First-principles data

When Ca2SeSrTe2 [C2/m] is calculated with DFT-PBEsol (remark: doubtful: it relaxed to a cell whose proportions differ from the given one's by over 8%), the computed bandgap is 1.44 eV. When KO2Rh [R-3m] is calculated with DFT-PBEsol (remark: without LO-TO splitting), the top zone-centre optical mode is 512 cm^-1. We ran r²SCAN+D3(BJ) on BiOS2Sb [P4/nmm] and found that its atomic volume is 20.7 A^3/atom. When VS2 [R-3m] (+0.8% biaxial strain in the (0001) plane) is calculated with rVV10 (remark: without LO-TO splitting), the top zone-centre optical mode is 399 cm^-1. Experiment gives unstrained VS2 (P-3m1) a highest zone-centre phonon of 390 cm⁻¹ (powder, 5 K, far-infrared absorption in a CsI pellet).